Simulation summary

alpha-Ga2O3 in R-3c, -2% uniaxial strain along [0001] / HSE06@PBE / calculated E_gap 4.48 eV; vs experimental value: unstrained Ga2O3 (α, corundum, R-3c): band gap = 5.1 eV
tetragonal Al₂GaIn₃Sb₆ in P4̄m2, No. 115 / r²SCAN / calculated E_gap 0.58 eV
alpha-WO₃ in P4/nmm, No. 129 / DFT-LDA / mean atomic volume 13.6 Å3/atom; vs experimental value: volume = 13.83 Å³/atom (diffraction)
orthorhombic SnO in Cmc2₁, No. 36 / HSE06@PBE / calculated E_gap 2.10 eV; vs experimental value: SnO (P4/nmm): band gap = 0.7 eV
cubic MnFe in Pm3̄m, No. 221 / GGA-PBE / density of electronic states g(E) within roughly 0.2 eV on either side of the Fermi level 1.188 states/eV per atom / average Fermi velocity 2.969 10⁵ m/s / spin polarisation of the electronic states near the Fermi level 50.56 % / largest on-site spin moment 1.642 μ_B
rhombohedral ScSbSeTe₂ in R3m, No. 160 / PBE+D3(BJ) (remark: doubtful) / density of electronic states g(E) within roughly 0.2 eV on either side of the Fermi level 0.020 states/eV per atom
orthorhombic Al₂CuAgNi₂ in Amm2, No. 38 / AM05 / density of electronic states g(E) within roughly 0.2 eV on either side of the Fermi level 0.374 states/eV per atom
InCuSe in Pma2 / rVV10 / enthalpy of formation -0.08 eV atom⁻¹